First-principles data

| formula | space group | system | method | remark | result | measured |
|---|---|---|---|---|---|---|
| tungsten(VI) oxide | P-42_1m | +1.5% biaxial strain in (001), no Poisson relaxation | DFT (PBE) | doubtful | strain energy per atom 5.924 meV atom⁻¹ | - |
| CdMg3F8 | Cmmm | - | PBE0@PBE | - | theoretical band gap 7.84 eV | - |
| TiZrSe4 | I-4m2 | - | DFT-LDA | - | mean atomic volume 22.8 Å^3/atom | TiZrSe4 (P2/m): volume 23.13 Å³/atom (diffraction) |
| Ga4AsSb3 | P-43m | - | DFT (PBE) | without LO-TO splitting | top zone-centre optical mode 226 cm^-1 | - |
| TiSi7C8 | P3m1 | (0001)-plane biaxial strain: -3% | PET-OMat-S (machine-learned potential) | - | mean atomic volume 10.3 Å^3/atom | - |
| Mn2ZnSe4 | Fd-3m | - | SevenNet-l3i5 (machine-learned potential) | - | mean atomic volume 21.9 Å^3/atom | - |
| silicon carbide | Pmma | pressure: 4 GPa | DFT (r2SCAN) | - | a 2.587 Å; lattice parameter b 3.407 Å; c lattice constant 4.728 Å; ρ_calc 3.196 g/cm3; ⟨d_NN⟩ 1.751 Å; shortest bond length from C to its first coordination sphere 1.563 Å | SiC (phase not stated) at ambient pressure: density 3.22 g/cm³ (298 K) |
| WTi | Pm-3m | - | DFT (PBE) | - | a 3.178 Å; ρ_calc 11.99 g/cm3; ⟨d_NN⟩ 2.752 Å; shortest bond length from W to its first coordination sphere 2.752 Å; first-shell W bond distance (max.) 2.752 Å | - |
| HgMg2S2Se | P3m1 | constrained to the Cd2HgS2Se lattice | DFT (PBEsol) | - | lowest zone-center optical phonon frequency (negative if imaginary) 37.80 cm^-1 | - |
| PbF4 | I4/mmm | at 4 GPa | PBE+D3(BJ) | - | static dielectric constant ε_0 13.0 | - |
| SnPbCs2Cl6 | P4/mmm | - | HSE06@PBE | - | theoretical band gap 2.13 eV | - |
| ZrPtS4 | P2/m | +6.75% shear strain between [010] and [001] | HSE06@PBE | doubtful: the step to a band edge, which was taken from another method's bands, may not hold here | theoretical band gap 1.01 eV | - |
| SbAs7 | Pm | +1.5% biaxial strain in (100), no Poisson relaxation | PBE+D3(BJ) | - | ⟨d_NN⟩ 2.567 Å; shortest bond length from Sb to its first coordination sphere 2.704 Å; first-shell Sb bond distance (max.) 2.708 Å | - |
| Ni2MnO4 | Fd-3m | - | DFT (PBEsol) | not the ground state | mean atomic volume 9.6 Å^3/atom | - |
| GaInAs2 | Cm | (001)-plane biaxial strain: -3% | DFT (PBEsol) | doubtful | strain energy per atom 18.66 meV atom⁻¹ | - |
| CdHgSSe | P3m1 | at 4 GPa | DFT-LDA | - | theoretical band gap 0.00 eV | - |
| VHfN2 | Imm2 | - | PET-OMat-S (machine-learned potential) | - | Hill-averaged shear modulus G_H 179.0 GPa; E_Hill 438.6 GPa; polycrystalline Poisson's ratio ν (Hill average) 0.225; longitudinal sound speed in the polycrystalline material 6.987 km s⁻¹; isotropic aggregate V_S 4.161 km s⁻¹; Debye temperature (elastic) 629.5 K | - |
| tin dioxide | Fd-3m | - | DFT (PBEsol) | - | theoretical band gap 1.33 eV | SnO2 (P42/mnm): band gap 3.5 eV (approximate) |
| LiIn2 | P-3m1 | - | PBE+D3(BJ) | - | enthalpy of formation -0.17 eV/atom | - |
| W3MoS2Se6 | P3m1 | - | rSCAN | doubtful: it includes the strain energy of another functional's geometry | enthalpy of formation -0.72 eV/atom | - |
| magnesium germanium nitride | R-3m | - | MACE-MPA-0+D3(BJ) (machine-learned potential) | - | C44 110.2 GPa; polycrystalline Poisson's ratio ν (Hill average) 0.229; longitudinal sound speed in the polycrystalline material 8.243 km s⁻¹; isotropic aggregate V_S 4.886 km s⁻¹; Debye temperature (elastic) 757.9 K | - |
| AlCuPt2 | P4/mmm | under uniaxial strain of +3% in the [110] direction | DFT-LDA | - | strain averaged over the two transverse directions -0.998 % | - |
| MgAg4Ge | P-6m2 | - | DFT (PBE) | - | mean density of states in a window of roughly ±0.2 eV centred on E_F 0.285 states/eV per atom | - |
| Zn4RbAs3 | P4/mmm | (001)-plane biaxial strain: -0.75% | DFT (PBE) | - | lowest zone-center optical phonon frequency (negative if imaginary) 17.26 cm^-1 | - |
| Sn3C2Ge | P6_3mc | +3% biaxial strain in (11-20), no Poisson relaxation | PET-OMAD-S (machine-learned potential) | - | strain energy per atom 21.08 meV atom⁻¹; ⟨σ_∥⟩ (tension positive) 5.365 GPa | - |
| Ge5C3 | P3m1 | - | DFT (r2SCAN) | - | enthalpy of formation 1.10 eV/atom | - |
| MnPtTe2 | P-3m1 | -0.75% uniaxial strain along [11-20] | DFT (PBE) | - | strain averaged over the two transverse directions 0.426 % | - |
| Pt4Ni4Ge3Si5 | Pm | - | DFT (PBEsol) | - | mean atomic volume 13.9 Å^3/atom | - |
| lead iron tantalate | Pmm2 | (010)-plane biaxial strain: -1% | DFT (PBE) | not the ground state | a 3.941 Å; lattice parameter b 8.336 Å; c lattice constant 4.026 Å; ρ_calc 9.381 g/cm3; ⟨d_NN⟩ 2.067 Å; shortest bond length from Pb to its first coordination sphere 2.515 Å | - |
| Ga2InBN4 | Cm | pressure: 20 GPa | HSE06@PBE | - | theoretical minimum vertical band gap 2.546 eV | - |
| orthorhombic sodium tantalate | Pnma | under uniaxial strain of +2% in the [001] direction | DFT (PBE) | without LO-TO splitting | top zone-centre optical mode 911 cm^-1 | - |
| HfTi2CrN4 | P2/m | (001)-plane biaxial strain: -0.8% | DFT-LDA | - | mean atomic volume 9.3 Å^3/atom | - |